Computed values

Task: estimate the RPBE result for BiPd$_{6}$Sb$_{3}$Se$_{4}$ in Cm.
Answer: DOS near E$_{F}$ (about ±0.4 eV) 0.357 states/eV per atom and Pd$_{3}$Bi$_{2}$Se$_{2}$–Pd$_{3}$Sb$_{2}$Se$_{2}$ mixing energy (C2/m endmembers as reference) -7.191 meV atom⁻¹

Q: What does GFN1-xTB (tight binding) give for ordered Ga$_{0.75}$In$_{0.25}$N in Pmc2$_{1}$?
A: The cell volume per atom is 14 Å³/atom.

Task: estimate the PET-OMAD-S (machine-learned potential) result for In8SbP3As4 in R3m.
Answer: cell volume per atom 28 Å³/atom

Q: What does DFT (PBEsol) give for HfZr3C4 in Pm-3m?
A: The density is 8.236 g/cm^3, the ⟨d$_{NN}$⟩ is 2.327 Å, the cell parameter a is 4.655 Å, the mean separation ⟨d⟩ between zirconium and its 6 closest neighbors is 2.327 Å and the mean separation ⟨d⟩ between hafnium and its 6 closest neighbors is 2.327 Å.

Task: estimate the GFN1-xTB (tight binding) result for In6P5As in R3.
Answer: cell volume per atom 27 Å³/atom

Q: What does HSEsol give for the CuLiBr$_{2}$(100) surface in Pmn2$_{1}$ (film thickness 4.0 Å)?
A: The calculated bandgap is 4.1 eV.

Q: What does PBE0@PBE give for BN in P-6m2?
A: The calculated E$_{g}$ (direct) is 6.525 eV.
Experimentally, BN (hexagonal (layered), P63/mmc) has a smallest direct gap of 6.42 eV (film, 300 K, photocurrent excitation spectroscopy).

Task: estimate the HSE06@PBE result for the MgKAs(11$\bar{2}$0) surface in P6$_{3}$mc (film thickness 6.7 Å).
Answer: calculated bandgap 1.3 eV

Q: What does DFT (PBEsol) give for a neutral As vacancy (site 5 of 5) in Ga6As5Sb in P1 (24-atom cell, from the pure elements)?
A: The formation energy is 2.8 eV.

Task: estimate the PBE0@PBE result for the zincblende ZnTe(110) surface (film thickness 4.3 Å).
Answer: calculated E$_{g}$ (direct) 3.997 eV
Experiment gives bulk ZnTe (cubic, F-43m) a band gap of 2.26 eV (300 K).

Q: What does Stillinger-Weber (force field) give for Cd6Te5Se in P31m?
A: The bulk modulus is 44 GPa.

Task: estimate the optB88-vdW result for ordered Ta$_{0.375}$Nb$_{0.625}$ in Pmmm.
Answer: cell volume per atom 18 Å³/atom

Task: estimate the DFT (PBE) result for Al5P4As in R3m.
Answer: C$_{13}$ 40.09 GPa, C$_{33}$ 158.1 GPa, C$_{44}$ 40.23 GPa, VRH Poisson's ratio 0.259, empirically predicted hardness H$_{V}$ 6.887 GPa and aggregate compressional wave velocity V$_{P}$ 7.354 km/s

Task: estimate the DFT (PBE) result for a neutral Mg$_{\mathrm{Zn}}$ center (site 2 of 2) in ordered Mg$_{0.5}$Zn$_{0.5}$O in P3m1 (periodic cell with 32 atoms).
Answer: average outward movement of the atoms coordinating the defect site -0.018 Å and maximum change in position of a host atom 0.020 Å

Task: estimate the DFT (r2SCAN) result for a (001) slab of SnAuCu (t$_{film}$ ≈ 13 Å, surface ∥ parent {001}_tet).
Answer: DOS near E$_{F}$ (about ±0.2 eV) 0.388 states/eV per atom

Task: estimate the r2SCAN+D3(BJ) result for a Cd$_{\mathrm{Sb}}$ center (6-fold site) in ordered Sb$_{2}$S$_{1.5}$Se$_{1.5}$ in P2$_{1}$/m (6.25% Cd doping).
Answer: cell parameter a 11.05 Å, unit-cell parameter b 3.910 Å, unit-cell edge length c 11.94 Å, doped-site bond distance d$_{avg}$, averaged over the 6 nearest neighbours 2.835 Å and lattice volume change on a per-atom basis -1.082 %

Q: What does DFT (PBE) give for SnSi$_{2}$Ge$_{3}$ in C2 (remark: doubtful: the gap is so narrow that the bands may be crossed or inverted)?
A: The calculated bandgap is 0.0 eV.

Q: What does DFT (PBEsol) give for a Mo$_{\mathrm{W}}$ center in alpha-WO$_{3}$ in P4/ncc (site fraction 1/8) (remark: doubtful: the cells may differ in a second way, such as a distortion that only some of them made, so their differences needn't come from the stated change)?
A: The calculated largest eigenvalue gap in the neighborhood of the Fermi level is 1.303 eV and the calculated energy separation between the highest filled and lowest empty states is 1.303 eV.
When undoped WO3 (phase not stated) is measured, the band gap is 2.6 eV (direct).

Task: estimate the PBE+D3(BJ) result for the AlCuTe$_{2}$(110) surface in I$\bar{4}$2d (film thickness 4.2 Å).
Answer: E$_{vac}$ − E$_{CBM}$ 3.7 eV

Q: What does DFT (r2SCAN) give for the Si$_{5}$C$_{3}$(010) surface in Cm (film thickness 4.8 Å) (remark: doubtful: it includes the strain energy of another functional's geometry)?
A: The specific surface energy is 1.3 J/m^2.

Q: What does revTPSS give for an isolated sheet of 2H-WSSe in P6$_{3}$mc (layer count 2) (remark: doubtful)?
A: The E$_{vac}$ − E$_{CBM}$ is 3.4 eV.

Task: estimate the PBE+D3(BJ) result for a sheet of SnGeBi4Te8 in Cm (2 layers).
Answer: cleavage energy E$_{cl}$ 0.5 J/m^2

Task: estimate the DFT (PBE) result for GaSc$_{3}$O$_{6}$ in R3.
Answer: density 4.343 g/cm^3, ⟨d$_{NN}$⟩ 2.029 Å, cell parameter a 5.297 Å, unit-cell edge length c 14.19 Å, mean separation ⟨d⟩ between scandium and its 6 closest neighbors 2.141 Å and mean separation ⟨d⟩ between gallium and its 6 closest neighbors 2.058 Å

Task: estimate the DFT (PBE) result for a Bi$_{\mathrm{Ge}}$ center (site 1 of 3) in ordered Si$_{1.5}$Ge$_{1.5}$N$_{4}$ in Pm (site fraction 1/6) (remark: doubtful).
Answer: net μ$_{spin}$ per cell 0.499 Bohr magnetons and max. atomic spin moment m$_{s}$ 0.072 Bohr magnetons